First-principles data

| formula | symmetry | case | method | remark | result | experimental value |
|---|---|---|---|---|---|---|
| CdHg₂Zn₂Se₅ | I4̄m2 | -1% biaxial strain parallel to (001) | CAM-B3LYP | - | V/N 27 A^3/atom | - |
| Rb₂SeCl₄IBr | I4mm | - | r2SCAN meta-GGA | - | crystallographic density D_x 3.452 g/cc; mean NN distance 2.760 Å; unit cell dimension a 7.489 Å; cell length c 10.27 Å; mean shortest distance from Br to any other atom 2.625 Å; mean shortest distance from I to any other atom 2.761 Å | - |
| CdCuOS | P4/nmm | +0.75% biaxial strain parallel to (100) | optB88-vdW | - | calculated VBM–CBM gap 0.0 eV | - |
| NbAg₅ | P4/mmm | - | DFT (PBEsol) | - | lowest optical-branch frequency at the BZ center (negative for an imaginary mode) 56.12 cm-1 | - |
| Ta₂ZrTiN₄ | P3m1 | - | PET-OMAD-S (machine-learned potential) | - | C44 139.2 GPa; Voigt-Reuss-Hill Poisson ratio ν_VRH 0.263; polycrystalline longitudinal elastic wave velocity v_l 6.606 km s⁻¹; transverse elastic wave velocity in the polycrystal 3.747 km s⁻¹; elastic-constant Debye temperature T_D 567.1 K | - |
| NbMoVCrC₂ | P4mm | - | MACE-MPA-0 (machine-learned potential) | - | C44 106.9 GPa; Voigt-Reuss-Hill Poisson ratio ν_VRH 0.285; polycrystalline longitudinal elastic wave velocity v_l 7.857 km s⁻¹; transverse elastic wave velocity in the polycrystal 4.308 km s⁻¹; elastic-constant Debye temperature T_D 631.0 K | - |
| Ba₃Lu₄O₉ | R32 | +2% (0001) biaxial strain, out-of-plane dimension fixed | r2SCAN meta-GGA | doubtful: two programs disagree under PBEsol | ΔE vs. the undeformed cell 11.34 meV atom⁻¹ | - |
| CdB₂PbO₆ | R3̄ | - | DFT (PBEsol) | without LO-TO splitting | highest-frequency Γ mode without LO–TO splitting 1209 cm-1 | - |
| Ir₂GeSb | Pmc2₁ | - | HSE06 hybrid DFT | doubtful: it includes the strain energy of another functional's geometry | enthalpy of formation -0.4 eV/atom | - |
| Ta2O5 | C2/m | +2% biaxial strain in the (100) plane | HISS+SOC | - | calculated E_g (direct) 5.614 eV | unstrained Ta2O5 (Amm2): band gap 4.0 eV (powder, diffuse reflectance) |
| ordered Mg₀.₅Zn₀.₅Te | P4̄m2 | -2.25% biaxial strain parallel to (001) | r2SCAN meta-GGA | - | unit cell dimension a 4.332 Å; cell length c 12.99 Å; crystallographic density D_x 4.698 g/cc; mean NN distance 2.693 Å; min. Te–1NN distance 2.648 Å; distance from Te to its farthest first-shell neighbor 2.769 Å | - |
| SrCaYAgSe4 | P2/m | - | DFT (PBEsol) | - | conduction-band effective mass 0.41 m0 | - |
| La₂AgAu | R3m | - | HSE06 hybrid DFT | - | lowest optical-branch frequency at the BZ center (negative for an imaginary mode) 49.45 cm-1 | - |
| MgCdGe2P4 | I-4 | - | PET-OMat-S+D3(BJ) (machine-learned potential) | - | enthalpy of formation -0.2 eV/atom | - |
| Ra₃CaO₄ | Cmmm | - | DFT (PBEsol) | - | V/N 21 A^3/atom | - |
| Ag₃Ga | Pm3̄m | +1.6% biaxial strain parallel to (111) | PET-OMat-S (machine-learned potential) | - | ΔE vs. the undeformed cell 3.386 meV atom⁻¹; average in-plane stress (σ_xx + σ_yy)/2 (tensile > 0) 1.734 GPa | - |
| Rb₂CdFCl₃ | Immm | - | HSE06 hybrid DFT | - | G_Hill 10.26 GPa; Young's modulus E in the Hill approximation 27.02 GPa; Voigt-Reuss-Hill Poisson ratio ν_VRH 0.316; polycrystalline longitudinal elastic wave velocity v_l 3.333 km s⁻¹; transverse elastic wave velocity in the polycrystal 1.727 km s⁻¹; elastic-constant Debye temperature T_D 189.2 K | - |
| Ti₂Pt₂SnSi | P4̄m2 | - | PET-OMAD-S (machine-learned potential) | - | lowest optical-branch frequency at the BZ center (negative for an imaginary mode) 99.78 cm-1 | - |
| NbPt₃ | Pm3̄m | - | DFT-LDA | without LO-TO splitting | highest-frequency Γ mode without LO–TO splitting 171 cm-1 | - |
| ZrGa₂ | Cmcm | - | SOGGA | - | enthalpy of formation -0.5 eV/atom | - |
| In₂SSe₂ | Imm2 | - | DFT (PBEsol) | - | G_Hill 13.15 GPa; Young's modulus E in the Hill approximation 33.32 GPa; Voigt-Reuss-Hill Poisson ratio ν_VRH 0.267; polycrystalline longitudinal elastic wave velocity v_l 2.866 km s⁻¹; transverse elastic wave velocity in the polycrystal 1.616 km s⁻¹ | - |
| ZnIn₄N₄S | R3m | +1% biaxial strain parallel to (0001) | PET-OMAD-S (machine-learned potential) | - | lowest optical-branch frequency at the BZ center (negative for an imaginary mode) 41.10 cm-1 | - |
| GeSi7 | Cm | -0.8% biaxial strain in the (001) plane | DFT (PBEsol) | - | lowest optical-branch frequency at the BZ center (negative for an imaginary mode) 86.31 cm-1 | - |
| BaTiAs2O8 | P-3m1 | - | HSE06 hybrid DFT | - | lowest optical-branch frequency at the BZ center (negative for an imaginary mode) -88.30 cm-1 | - |
| MgFeNi₂C | P4/mmm | uniaxial strain ∥ [100]: -0.5% | PBEsol+SOC | - | magnetization M 0.0 Bohr magnetons per atom | - |
| PdAuAgIn | I4̄m2 | -2.4% biaxial strain parallel to (100) | SevenNet-0 (machine-learned potential) | without LO-TO splitting | highest-frequency Γ mode without LO–TO splitting 142 cm-1 | - |
| Ta₂Nb₂CN₃ | Amm2 | - | r2SCAN meta-GGA | - | electron-phonon coupling strength λ 0.304; electron mean free path at room temperature 6.457 nm | - |
| MgZnCdSSe₂ | Cc | - | HSE06 hybrid DFT | - | maximum zone-centre vibrational frequency of the computational cell 337.9 cm-1; alloy formation enthalpy from the Cmc21 parent compounds MgCd₂SSe₂ and MgZn₂SSe₂ 1.029 meV atom⁻¹ | - |
| titanium trisulphide | Cmcm | +0.75% biaxial strain parallel to (010) | HSEsol | - | calculated VBM–CBM gap 1.0 eV | unstrained TiS3 (P21/m): band gap 1.3 eV |
| CaTaIr | P4/nmm | same cell size and shape as CaHfIr | r2SCAN meta-GGA | - | ρλ product along [001] 72.21 10⁻¹⁶ Ω m² | - |
| Ti₂ZrVGe₂ | P4̄m2 | -1.5% (001) biaxial strain, out-of-plane dimension fixed | PBEsol+SOC | - | density of states within about 0.2 eV of the Fermi energy 0.857 states/eV per atom | - |
| Ga2SiS | I-42d | - | r2SCAN meta-GGA | - | crystallographic density D_x 3.850 g/cc; mean NN distance 2.392 Å; unit cell dimension a 5.536 Å; cell length c 11.24 Å; average distance from the S site to its 4 nearest neighbors 2.444 Å | - |